Computed values

With r²SCAN-L, we obtain for CaAl2O4 [P21/m] a volume of 10.3 Å³ per atom. As measured, CaAl2O4 (P21/c) has a volume of 12.76 Å³/atom (diffraction).
With PET-MAD-S 1.6+D3(BJ) (machine-learned potential), we obtain for TePCl [P3m1] a volume of 24.6 Å³ per atom.
With PBEsol, we obtain for ordered Cd0.4Zn0.6S0.6Te0.4 [R3m] a volume of 24.7 Å³ per atom.
With r2SCAN, we obtain for ordered MgSe0.5Te0.5 [R3m] a volume of 29.8 Å³ per atom.